DFT-HSE06 gives Al2In2GaN5 (R-3m, rhombohedral) a calculated band gap of 2.88 eV.
DFT-PBEsol gives LuSc2In2N5 (Imm2, orthorhombic) (remark: doubtful) an εs of 46.1.
DFT-HSE06 predicts that Au4In7Sb (P-43m) (remark: doubtful) has a near-Fermi-level density of states (DOS, window half-width ≈ 0.4 eV) of 0.264 states/eV per atom.
r2SCAN+D3(BJ)-ATM gives Ba2CaTaS6 (C2/m) an average volume per atom of 25.5 Å³ per atom.
DFT-r2SCAN gives Pt2CdCu (P4mm, tetragonal) (keeping the Pt2AuCu lattice) an average nearest-neighbor distance ⟨dNN⟩ of 2.686 Å and a mean Cd-site bond distance (CN = 12) of 2.792 Å.
DFT-PBEsol predicts that β-tungsten diphosphide (+1% isotropic strain within the (001) plane) has a near-Fermi-level density of states (DOS, window half-width ≈ 0.2 eV) of 0.191 states/eV per atom, an energy difference ΔE with respect to the unstrained lattice of 3.754 meV per atom and a mean in-plane stress (negative in compression) of 4.063 GPa.
DFT-r2SCAN predicts that YAlSi (P4/nmm, tetragonal) has a near-Fermi-level density of states (DOS, window half-width ≈ 0.2 eV) of 0.463 states/eV per atom, a free-carrier plasma energy averaged over all directions of 3.851 eV, an ωp (basal plane) of 3.854 eV, an intraband plasma energy for polarisation parallel to the c axis of 3.844 eV, a direction-averaged ρλ of 16.56 10⁻¹⁶ Ω m² and a bulk resistivity × MFP, basal plane of 16.73 10⁻¹⁶ Ω m².
DFT-r2SCAN predicts that Cd2Zn3Al (R-3m, rhombohedral) (keeping the Mg2Zn3Al lattice) has a calculated band gap of 0.00 eV.
SevenNet-0 (machine-learned potential) gives La3YIn4O12 (Pm, monoclinic) a polycrystalline shear wave velocity of 2.740 km s⁻¹ and a Debye temperature (elastic) of 377.8 K.
DFT-PBEsol gives Ge4SnTe5 (Immm) (remark: doubtful: the gap is so narrow that the bands may be crossed or inverted) a calculated Eg (direct) of 0.031 eV.
DFT-r2SCAN gives RbGaO2 (I-42d, tetragonal) an average volume per atom of 16.3 Å³ per atom.
DFT-r2SCAN predicts that Pb2Zn2S3Se (R-3m) has a ρ_calc of 6.917 g cm⁻³, an average nearest-neighbor distance ⟨dNN⟩ of 2.740 Å, a lattice parameter a of 3.889 Å, a c lattice constant of 39.61 Å and a mean Zn-site bond distance (CN = 6) of 2.623 Å.
r2SCAN+D3(BJ) gives SnSe2 (R-3m) an enthalpy of formation of -0.44 eV per atom. Experimentally, SnSe2 (P-3m1) has a formation enthalpy of -124.7 kJ/mol (298 K).
DFT-r2SCAN predicts that tricalcium tungstate (Ca3WO6) (C2/m, monoclinic) (uniaxial strain ∥ [100]: +3%) has an average volume per atom of 13.3 Å³ per atom. In experiments on unstrained Ca3WO6 (P21/c), the volume is 12.91 Å³/atom (diffraction).
r2SCAN+D4 predicts that BaSrGa4O8 (P-31m, trigonal) has an enthalpy of formation of -2.48 eV per atom.
DFT (LDA) predicts that AlGaSSe2 (Cc, monoclinic) has an enthalpy of formation of -0.72 eV per atom.
DFT-HSE06 gives ScInZnSe3 (Cmcm, orthorhombic) (ε_biax = +2% in the (010) plane, all other strains zero) a calculated band gap of 1.91 eV.
HISS predicts that KAg2SbSe4 (I-42m, tetragonal) (-0.5% isotropic strain within the (100) plane) has a calculated band gap of 1.51 eV.
SCAN+rVV10 predicts that MnCoSe2 (P-4m2) (remark: doubtful) has an enthalpy of formation of -0.34 eV per atom.
DFT-PBEsol predicts that MgNbN2 (R-3m, rhombohedral) has a near-Fermi-level density of states (DOS, window half-width ≈ 0.4 eV) of 0.334 states/eV per atom and a largest normal-mode wavenumber at the simulation cell's Brillouin-zone center of 677.3 1/cm.
SCAN gives gallium monoxide (GaO) (P6_3mc, hexagonal) an enthalpy of formation of -1.07 eV per atom.
WC predicts that Sr2ZnCuAs2 (P-6m2) has an enthalpy of formation of -0.74 eV per atom.
DFT (LDA) predicts that LiTiNO (Pmmn, orthorhombic) (remark: doubtful) has an orientationally averaged electronic relative permittivity εr,∞ of 9.288 and a long-wavelength refractive index n∞ averaged over polarisation directions of 3.048.
DFT-r2SCAN predicts that Cd3STe2 (P3m1) has an average volume per atom of 31.8 Å³ per atom.